Crystal, Symmetry, Case, Theory, Remark, Formation energy [eV per atom], experimental value
VNbSiN, R3m, -, PET-OMat-S (machine-learned potential), -, -0.63, -
Zr10AlPb6Sn, P-31m, -, r2SCAN meta-GGA, -, -0.47, -
ReSn2S3Se3, P3m1, -, rev-vdW-DF2, -, -0.27, -
Hf3SnO8, I212121, -, GGA-PBEsol, -, -3.15, -
BaZr2O5, C2/m, -, GGA-PBEsol, -, -3.37, -
platinum monosilicide, F-43m, -, PET-OMAD-S (machine-learned potential), -, -0.32, PtSi (Pnma): formation enthalpy -120 kJ/mol (298.15 K)
ThBiTe, P4/nmm, -, TPSS, doubtful: it includes the strain energy of another functional's geometry, -0.98, -
MoPt2Si3, Pmc21, -, DFT-LDA, -, -0.70, -
MgCrF5, C2/c, -, PBE+U, -, -3.35, -
β-LaSc3B4O12, -, -, DFT-LDA, doubtful: it includes the strain energy of another functional's geometry, -3.34, -
cubic perovskite lead(II) titanate, -, initial space group: Pm-3m, rVV10, doubtful: it includes the strain energy of another functional's geometry, -2.54, "PbTiO3 (macedonite, P4mm): formation enthalpy -1198.7 kJ/mol, or -2.4847 eV/atom (298.15 K)"
Zn2InAl3O8, R-3m, -, MACE-MPA-0 (machine-learned potential), -, -2.45, -
InGa3Te2Se2, P3m1, -, PBE+D3(BJ), -, -0.37, -
PbZn2PBi, P4mm, -, GGA-PBEsol, -, 0.16, -
NbVMn, Imma, -, r2SCAN meta-GGA, doubtful: it includes the strain energy of another functional's geometry, -0.09, -
Fe3NiB2, Fmm2, -, AM05, doubtful: it includes the strain energy of another functional's geometry, -0.37, -